crystal, symmetry, case, functional, remark, ω_max(Γ) [cm⁻¹], expt.
zinc-blende CdTe, -, under biaxial strain of -1% in the (001) plane, SevenNet-0 (machine-learned potential), without LO-TO splitting, 130, unstrained CdTe (F-43m): highest zone-centre phonon 141 cm⁻¹ (Raman scattering)
Mn2PCl, R-3m, -, SevenNet-0 (machine-learned potential), not the ground state; without LO-TO splitting, 312, -
Pt2Ir2GeSi3, Pm, -, MACE-MPA-0 (machine-learned potential), without LO-TO splitting, 391, -
Pb2SbNbO6, P4/mmm, -, MACE-MPA-0 (machine-learned potential), without LO-TO splitting, 543, -
GaAl3N4, P3m1, under biaxial strain of +3% in the (0001) plane, DFT-PBEsol, without LO-TO splitting, 779, -
rock-salt KCl, Fm-3m, at 8 GPa, MACE-MPA-0 (machine-learned potential), without LO-TO splitting, 217, KCl (Fm-3m) at ambient pressure: highest zone-centre phonon 145.4 cm⁻¹
ScH2F, P4/mmm, on the lattice of InH2F, DFT-PBE, without LO-TO splitting, 1616, -
Ga2ScAlO6, R3, -, MACE-MPA-0 (machine-learned potential), without LO-TO splitting, 656, -